Computed values

We ran HSE06@PBE on ilmenite lithium niobate and found that its calculated band gap is 5.90 eV. Experiment gives LiNbO3 (R3c) an optical gap of 3.7 eV (298 K).

When InGaAsSb in P3m1 is calculated with HSEsol, the calculated band gap is 0.00 eV.

When W2S3Se in P3m1 is calculated with HSE06@PBE, the calculated band gap is 1.26 eV.

We ran DFT (LDA) on Al₃B₃N₄P₂ in Cm and found that its calculated band gap is 0.00 eV.

We ran SCAN on famatinite-type AlGa₃As₄ (uniaxially strained by +3% along [100], zero transverse strain) and found that its calculated band gap is 0.81 eV. Measurements on Ga0.75Al0.25As (alloy, F-43m) find a band gap of 1.81 eV (film, 300 K, direct, reflectivity).

We ran DFT-PBE on GeSi₆C₇ in R3m (+1% [112̄0] uniaxial strain) and found that its calculated band gap is 1.62 eV.

When Bi₂STe₂ in R3m (at 1.5 GPa) is calculated with HSE06@PBE, the calculated band gap is 0.86 eV. In the lab, Bi2STe2 (R-3m) at ambient pressure shows a band gap of 0.22 eV (polycrystal, from the Seebeck coefficient against temperature).

We ran HSEsol on HgCdSSe in R3m and found that its calculated band gap is 0.66 eV.

When AlGa₂As₃ in P3m1 is calculated with DFT-PBE, the calculated band gap is 0.52 eV.

We ran DFT-r2SCAN on AlPtCoTi in Pmmm ((001) biaxial strain, ε = -2.4%) and found that its calculated band gap is 0.00 eV.

We ran DFT (LDA) on Pt3Fe3Co2 in P-4m2 (on the lattice of Mn3Fe3Co2) and found that its calculated band gap is 0.00 eV.

When AlSb in F-43m is calculated with rSCAN, the calculated band gap is 1.49 eV. In experiments on AlSb (F-43m), the band gap is 1.6 eV (300 K).

We ran DFT-HSE06 on HfSn2S3Se3 in P3m1 and found that its calculated band gap is 1.32 eV.

When GeBi₂Sb₂S₇ in P3m1 is calculated with DFT-r2SCAN, the calculated band gap is 0.64 eV.

When alpha-NaOH in Cmcm (at 6 GPa) is calculated with PBE+D3, the calculated band gap is 3.85 eV.

We ran DFT (LDA) on normal spinel zinc orthostannate in Fd3̄m and found that its calculated band gap is 0.37 eV.